Simulation summary

GaAl₅SbAs₅ in #156, -4.5% (0001) biaxial strain by r2SCAN -> frequency of the lowest Γ-point optical mode (negative values denote imaginary frequencies) 38.80 cm⁻¹
GeClBr in C2/m by rVV10 (remark: doubtful: it relaxed to a cell whose proportions differ from the given one's by over 8%) -> frequency of the lowest Γ-point optical mode (negative values denote imaginary frequencies) 42.92 cm⁻¹
Al₅N₂P₂As in #160, -2% uniaxial strain parallel to [1-100] by PBEsol -> frequency of the lowest Γ-point optical mode (negative values denote imaginary frequencies) 47.82 cm⁻¹
Al₃N₂As in #156 by PET-OMAD-S (machine-learned potential) -> frequency of the lowest Γ-point optical mode (negative values denote imaginary frequencies) 106.6 cm⁻¹
intermetallic Ir₂PtNiAl₂ in #99 by BEEF-vdW -> frequency of the lowest Γ-point optical mode (negative values denote imaginary frequencies) 82.31 cm⁻¹
gallium sesquisulfide (Ga₂S₃) in #44, +1% biaxial (001) strain at constant perpendicular cell length by PBEsol -> frequency of the lowest Γ-point optical mode (negative values denote imaginary frequencies) 77.09 cm⁻¹
Cd3Y6Al2In in Immm by PBEsol -> frequency of the lowest Γ-point optical mode (negative values denote imaginary frequencies) 34.60 cm⁻¹
Ba₂Mn₄PbGe₃ (barium manganese lead germanide) in #38 by PET-OMat-S (machine-learned potential) (remark: doubtful: it relaxed to a cell whose proportions differ from the given one's by over 8%) -> frequency of the lowest Γ-point optical mode (negative values denote imaginary frequencies) 56.97 cm⁻¹
β-tin by PBEsol -> frequency of the lowest Γ-point optical mode (negative values denote imaginary frequencies) 44.30 cm⁻¹, 300 K lattice-scattering resistivity in the basal plane 8.611 μΩ cm, phonon contribution to the c-axis resistivity at 300 K 13.94 μΩ cm, λ 0.775, electronic mean free path at T = 300 K 9.085 nm [experimental value: resistivity 9.9 μΩ cm (β, single crystal, in the basal plane, 298 K), resistivity 13.1 μΩ cm (single crystal, along c, at normal temperature), electron–phonon coupling constant 0.6 (by McMillan's formula, inverted McMillan formula from Tc and the Debye temperature)]
La3PS2 in Immm, on the lattice of Y3PS2 by r2SCAN -> frequency of the lowest Γ-point optical mode (negative values denote imaginary frequencies) 91.82 cm⁻¹
NaCdAs (sodium cadmium arsenide) in #187 by PBEsol -> frequency of the lowest Γ-point optical mode (negative values denote imaginary frequencies) 26.81 cm⁻¹
SnIn2GeN4 in I-42m by PBEsol -> frequency of the lowest Γ-point optical mode (negative values denote imaginary frequencies) 77.18 cm⁻¹
HgMg₃STe₃ in #38 by r2SCAN -> frequency of the lowest Γ-point optical mode (negative values denote imaginary frequencies) 11.14 cm⁻¹
aluminum monoxycarbide (Al₂CO) in #122, -1% uniaxial strain parallel to [100] by PBEsol -> frequency of the lowest Γ-point optical mode (negative values denote imaginary frequencies) 263.2 cm⁻¹, isotropic average of the lattice thermal conductivity tensor at 300 K 44.23 W/m·K, lattice thermal conductivity κ⊥ (normal to c) at 300 K 42.08 W/m·K, κL along the c axis at 300 K 48.55 W/m·K, direction-averaged lattice contribution to the thermal conductivity at 300 K with every element isotopically pure 44.30 W/m·K
InAl₂GaP₂Sb₂ in #6 by HSE06 -> frequency of the lowest Γ-point optical mode (negative values denote imaginary frequencies) 53.37 cm⁻¹
Ca₄SnN₄ (calcium tin nitride) in #2 by PET-OMat-S (machine-learned potential) -> frequency of the lowest Γ-point optical mode (negative values denote imaginary frequencies) 107.1 cm⁻¹
Sc₂InGaO₆ (scandium indium gallium oxide) in #164, ε = -3% along [0001], all other strain components zero by PBEsol -> frequency of the lowest Γ-point optical mode (negative values denote imaginary frequencies) 72.94 cm⁻¹
intermetallic SrSn₅ in #191 by PBEsol -> frequency of the lowest Γ-point optical mode (negative values denote imaginary frequencies) 38.83 cm⁻¹, 300 K lattice-scattering resistivity in the basal plane 24.88 μΩ cm, phonon contribution to the c-axis resistivity at 300 K 43.21 μΩ cm, λ 1.037, electronic mean free path at T = 300 K 4.341 nm
KNa₂TlBrCl₃ in #6, -1.5% (001) biaxial strain by SevenNet-0 (machine-learned potential) -> frequency of the lowest Γ-point optical mode (negative values denote imaginary frequencies) 44.58 cm⁻¹
intermetallic NbPt in #123 by PBEsol -> frequency of the lowest Γ-point optical mode (negative values denote imaginary frequencies) 144.0 cm⁻¹
Be₄Se₃O in #215, +2% uniaxial strain parallel to [110] by r2SCAN -> frequency of the lowest Γ-point optical mode (negative values denote imaginary frequencies) 152.7 cm⁻¹, average high-frequency dielectric constant 5.471, n∞ (orientational average) 2.339
CdHg5S2Se4 in P1 by PBEsol -> frequency of the lowest Γ-point optical mode (negative values denote imaginary frequencies) 21.75 cm⁻¹
titanium(II) sulfide (TiS) in #187, [1-100], [0001] shear strain component = +2.25% by HSE06 -> frequency of the lowest Γ-point optical mode (negative values denote imaginary frequencies) 332.4 cm⁻¹
BaCu₂O₂ (barium copper oxide) in #141 by PBEsol -> frequency of the lowest Γ-point optical mode (negative values denote imaginary frequencies) 46.05 cm⁻¹